First-principles data

Formula, Symmetry, System, Method, Remark, Result, measured
CaCu6Si2, P4/mmm, "neutral Cu antisite on the Si site, pure-element reservoirs, 36-atom supercell", r2SCAN, doubtful, formation energy E_f 1.05 eV, -
Sn5Te6, C2/m, -, r2SCAN, -, unit-cell parameter a 7.592 Å; lattice parameter b 13.22 Å; lattice constant c 7.664 Å; D_calc 6.222 g/cm3; avg. NN distance r_NN 3.060 Å; angle between the a and c axes of the conventional cell 109.4 °, -
RbClF, I4/mmm, "(0 0 1) surface, film 9.2 angstroms in thickness", HSE06, -, electron affinity 2.03 eV, -
Si3Ge2C, Cmc21, -, r2SCAN, -, volume 16.8 A^3/atom, -
Cu2ZnSnS4, I-42m, "Rh substituting for Sn, 1 in 5", HSE06, "doubtful: a missing or small moment may come from starting with too little spin, or none", calculated maximum bandgap in the neighbourhood of the Fermi energy 0.842 eV; calculated HOMO-LUMO gap 0.000 eV, -
fcc Pt, -, "Ir on a lattice site, sublattice concentration 1/27", r2SCAN, -, energy of substitution 0.35 eV, -
RhCu3Ga3, P63/m, "(0001) surface, film 4.1 angstroms in thickness", HISS, -, work function φ 4.45 eV, -
BN, Fmm2, -, rev-vdW-DF2, -, volume 8.9 A^3/atom, BN (F-43m): volume = 5.91 Å³/atom (diffraction)
IrIn, C2/m, "(0 1 0) surface, film 6.7 angstroms in thickness", r2SCAN, -, surface energy 1.33 J m⁻², -
La2SbO2, I4/mmm, "(101) surface, 11.5 Å film", PBEsol, doubtful, work function φ 2.01 eV, -
CaPt2Ga2, I4/mmm, "(1 0 0) surface, film 8.2 angstroms in thickness", r2SCAN, -, density of states within about 0.2 eV of the Fermi energy 0.401 states/eV per atom, -
Sn3Ge5, Pmm2, "Bi dopant on a Sn site (site 1 of 3), sublattice concentration 1/12", MACE-MPA-0 (machine-learned potential), -, energy of substitution 0.49 eV, -
TiNi2Al5, I4/mmm, "(100) surface, 5.9 Å film", HSE06, -, work function φ 4.58 eV, -
Zr3Ir2RhAl3, P-62m, -, MACE-MPA-0 (machine-learned potential), -, min. optical phonon freq. at Γ (imag. as negative) 94.04 cm-1, -
ScZrPSe, R3m, -, PET-OMat-S (machine-learned potential), -, formation energy per atom -1.47 eV per atom, -
BaLaCuS2Se, Cmcm, "neutral Se-on-S antisite, 36-atom cell, from the pure elements", optB88-vdW, doubtful: it includes the strain energy of another functional's geometry, formation energy E_f 0.59 eV, -
Ta4Rh, I4/m, "(1 1 0) surface, film 10.1 angstroms in thickness", r2SCAN+D3(BJ)-ATM, -, work function φ 4.04 eV, -
ZrGaSe, P4/nmm, "neutral Ga antisite on the Zr site, pure-element reservoirs, 24-atom supercell", LDA, doubtful: it includes the strain energy of another functional's geometry, formation energy E_f 3.15 eV, -
MgGa2GeN4, I-42m, -, r2SCAN, -, calculated VBM–CBM gap 2.62 eV, -
MnAl, Pmma, -, HSE06, -, total magnetic moment per atom 1.65 μB per atom, -
FePt4Ni3, I4/mmm, -, PBEsol, -, bulk modulus 249 GPa, -
Hf2Zr5C3N4, Cm, "neutral Zr-site vacancy (site 3 of 5), 42-atom simulation cell", PBEsol, -, density of states within about 0.4 eV of the Fermi energy 0.220 states/eV per atom, -
LiTlSSe, I212121, -, r2SCAN, -, formation energy per atom -0.76 eV per atom, -
Fe6Pt2PdNi, P4mm, -, PBEsol, -, formation energy per atom -0.05 eV per atom, -